Calculated properties

[LDA] trigonal ordered In0.25Al0.75N (space group P3m1, #156), (11-20) slab, 4.8 Å film: calculated min. direct gap = 1.100 eV
[LDA] CdI2-type platinum(IV) selenide, 2D slab, 1 layer: calculated min. direct gap = 1.519 eV
[PBE0@PBE] orthorhombic ordered Ge0.5Si0.5O2 (space group Pmn2_1, #31), (100) slab, 5.5 Å film: calculated min. direct gap = 5.767 eV
[PBE] antifluorite Li2S (space group Fm-3m), (111) surface, 16.5 Å film: calculated min. direct gap = 3.578 eV
[HSE06@PBE] cubic aluminium nitride (space group F-43m, #216), (110) slab, 13.9 Å film: calculated min. direct gap = 4.117 eV [measured: AlN (F-43m): smallest direct gap 5.93 eV (film, spectroscopic ellipsometry)]
[LDA] monoclinic Bi2ScSbSe2Te4 (space group Pm, #6): calculated min. direct gap = 0.707 eV
[LDA] monoclinic ordered Ga0.2Al0.8P0.8As0.2 (space group Cm, #8), (010) slab, 3.9 Å film: calculated min. direct gap = 2.140 eV
[PBE0@PBE] rhombohedral Mg2PBr (space group R3m, #160), (11-20) slab, 4.2 Å film: calculated min. direct gap = 3.569 eV
[HSE06@PBE] monoclinic Sr2MgB2S6 (space group C2/m, #12): calculated min. direct gap = 2.736 eV
[PBEsol] trigonal GaAlNAs (space group P3m1, #156), (11-20) slab, 8.8 Å film: calculated min. direct gap = 0.466 eV
[HSE06@PBE] ferroelectric lithium metaniobate (space group R3c, #161), (11-20) slab, 5.1 Å film: calculated min. direct gap = 5.502 eV [measured: bulk LiNbO3 (R3c): smallest direct gap 4.3 eV (single crystal, 298 K, direct transition)]
[PBE] orthorhombic NaNO2 (sodium nitrite) (space group Imm2, #44), (110) slab, 6.1 Å film: calculated min. direct gap = 2.726 eV [measured: bulk NaNO2 (Imm2): optical gap 3.22 eV (77 K, optical absorption onset)]
[HSE06] theta-aluminum(III) oxide: calculated min. direct gap = 6.455 eV [measured: Al2O3 (hR10, R-3c): band gap 8.7 eV (ceramic, >99% purity)]
[HSE06] orthorhombic AlNbO4 (aluminum orthoniobate) (space group Cmmm, #65), (010) slab, 9.7 Å film: calculated min. direct gap = 2.894 eV
[PBE] trigonal ordered CdSe0.5Te0.5 (space group P3m1, #156): calculated min. direct gap = 0.172 eV
[LDA] 1T-hafnium(IV) sulfide, 2D slab, 2 layers: calculated min. direct gap = 1.856 eV
[PBE0@PBE] monoclinic ordered MoS0.5Se1.5 (space group C2/m, #12), 2D slab, 2 layers: calculated min. direct gap = 2.572 eV
[PBE] 3R-AgRhO2, (11-20) slab, 9.3 Å film (remark: doubtful: the gap is so narrow that the bands may be crossed or inverted): calculated min. direct gap = 0.078 eV
[LDA] rhombohedral CaGa2Sb2 (space group R-3m, #166), (11-20) slab, 8.7 Å film: calculated min. direct gap = 0.165 eV
[HSE06@PBE] MgZnO2, (110) film, about 8 Å thick ({100} on the underlying cubic axes): calculated min. direct gap = 4.272 eV
[rev-vdW-DF2] rhombohedral SnPS3 (space group R-3, #148): calculated min. direct gap = 1.583 eV
[PBEsol] rhombohedral Si4C (space group R3m, #160), (11-20) slab, 3.5 Å film: calculated min. direct gap = 0.600 eV
[GLLB-SC] monoclinic ordered GeS0.5Se0.5 (space group P2_1/m, #11): calculated min. direct gap = 1.803 eV [measured: GeS0.5Se0.5 (alloy, Pnma): smallest direct gap 1.38 eV (polarised absorption and photoreflectance)]
[HSEsol] rhombohedral InSbSTe2 (space group R3m, #160), 2D slab, 1 layer: calculated min. direct gap = 1.119 eV